{"compound": "(100) TiRuO4 surface", "space_group": "No. 65", "system": "9.7 Å film", "method": "PBEsol+U", "net spin moment [Bohr magnetons per atom]": 0.10}
{"compound": "cobalt metastannate", "space_group": "No. 148", "method": "PBEsol", "net spin moment [Bohr magnetons per atom]": 0.60}
{"compound": "dysprosium niobate", "space_group": "No. 13", "method": "HSE06", "net spin moment [Bohr magnetons per atom]": 0.83}
{"compound": "KMnS2", "space_group": "C2/c", "system": "(001) surface, 9.7 Å film", "method": "revPBE", "net spin moment [Bohr magnetons per atom]": 0.62}
{"compound": "CdCl2-type cobalt chloride", "space_group": "No. 166", "system": "nanosheet, 4 layers", "method": "HSE06", "net spin moment [Bohr magnetons per atom]": 1.00}
{"compound": "(001) HfVO4 surface", "space_group": "No. 4", "system": "5.0 Å film", "method": "PBEsol", "net spin moment [Bohr magnetons per atom]": 0.17}
{"compound": "FeCoNi", "space_group": "P3m1", "method": "LDA", "net spin moment [Bohr magnetons per atom]": 1.40, "measured": "Fe0.333Co0.333Ni0.333 (alloy, Fm-3m): saturation moment per atom = 1.702 μB (5 K, SQUID magnetometry)"}
{"compound": "Fe3PtNi2", "space_group": "C2/m", "system": "(100) surface, 7.7 Å film", "method": "PBEsol", "net spin moment [Bohr magnetons per atom]": 1.67}
{"compound": "CoPt", "system": "thin (110)-oriented layer, about 11 Å thick, with Pd for the outermost Pt", "method": "PBE", "net spin moment [Bohr magnetons per atom]": 1.14}
{"compound": "(001) CoPd surface", "space_group": "No. 12", "system": "17.5 Å film", "method": "r2SCAN", "net spin moment [Bohr magnetons per atom]": 1.17}
{"compound": "VHfS4", "space_group": "No. 10", "system": "nanosheet, 2 layers", "method": "r2SCAN+rVV10", "net spin moment [Bohr magnetons per atom]": 0.17}
{"compound": "tetrataenite (NiFe)", "method": "rVV10", "net spin moment [Bohr magnetons per atom]": 1.59, "measured": "Fe0.5Ni0.5 (alloy, Fm-3m): saturation moment per atom = 1.65 μB (magnetisation)"}
{"compound": "(111) L12 Ni3Fe surface", "space_group": "No. 221", "system": "6.1 Å film", "method": "PBE", "net spin moment [Bohr magnetons per atom]": 1.24}
{"compound": "(11-20) CoPdNi surface", "space_group": "No. 156", "system": "3.9 Å film", "method": "r2SCAN", "net spin moment [Bohr magnetons per atom]": 1.10}
{"compound": "(110) MnCoAl2 surface", "space_group": "No. 123", "system": "7.9 Å film", "method": "PBEsol", "net spin moment [Bohr magnetons per atom]": 0.68}
{"compound": "VSnO4", "space_group": "Cmmm", "method": "PW91", "net spin moment [Bohr magnetons per atom]": 0.17}
{"compound": "CoCu3", "space_group": "No. 221", "method": "AM05", "net spin moment [Bohr magnetons per atom]": 0.33}
{"compound": "(110) Co3Ni surface", "space_group": "No. 123", "system": "5.2 Å film", "method": "vdW-DF-cx", "net spin moment [Bohr magnetons per atom]": 1.47}
{"compound": "CoNi2Sn2S2", "space_group": "No. 12", "method": "PBE", "net spin moment [Bohr magnetons per atom]": 0.12}
{"compound": "TiSiCSn", "space_group": "No. 156", "method": "PBE", "net spin moment [Bohr magnetons per atom]": 0.30}
{"compound": "VTaSe4", "space_group": "No. 65", "method": "PBEsol", "net spin moment [Bohr magnetons per atom]": 0.28}
{"compound": "lanthanum monoselenide", "system": "thin (001)-oriented layer, about 9 Å thick, with Mn for the outermost La", "method": "PBE", "net spin moment [Bohr magnetons per atom]": 1.57}
{"compound": "AgTiGe", "system": "thin (10-10)-oriented layer, about 12 Å thick (on the ordered crystal's own axes), with Pd for the outermost Ag", "method": "PBE", "net spin moment [Bohr magnetons per atom]": 0.14}
{"compound": "Ba2NbRuO6", "space_group": "No. 225", "method": "PBEsol", "net spin moment [Bohr magnetons per atom]": 0.10}
{"compound": "(10-10) α-manganese telluride surface", "space_group": "No. 194", "system": "14.6 Å film", "method": "LDA", "remark": "not the ground state", "net spin moment [Bohr magnetons per atom]": 2.04}
{"compound": "LiVF3", "space_group": "No. 161", "method": "PBEsol+U", "net spin moment [Bohr magnetons per atom]": 0.60}
{"compound": "(010) W2MoCrN4 surface", "space_group": "No. 8", "system": "4.2 Å film", "method": "PBEsol", "net spin moment [Bohr magnetons per atom]": 0.11}
{"compound": "Co3NiGeSi3", "space_group": "No. 38", "method": "AM05", "net spin moment [Bohr magnetons per atom]": 0.10}
{"compound": "MgMn6Ge6", "space_group": "P6/mmm", "method": "r2SCAN+rVV10", "net spin moment [Bohr magnetons per atom]": 1.07, "measured": "saturation moment per atom = 0.9385 μB (polycrystal, in a saturating field, 5 K, magnetisation at 9 T)"}
{"compound": "MgO", "system": "(0001) film, about 11 Å thick, with Ni for the outermost Mg", "method": "LDA", "net spin moment [Bohr magnetons per atom]": 0.36}
{"compound": "FeCoPt", "space_group": "No. 156", "method": "PBEsol", "net spin moment [Bohr magnetons per atom]": 1.54}
{"compound": "(010) CoNiB surface", "space_group": "No. 46", "system": "4.9 Å film", "method": "PBE", "net spin moment [Bohr magnetons per atom]": 0.26}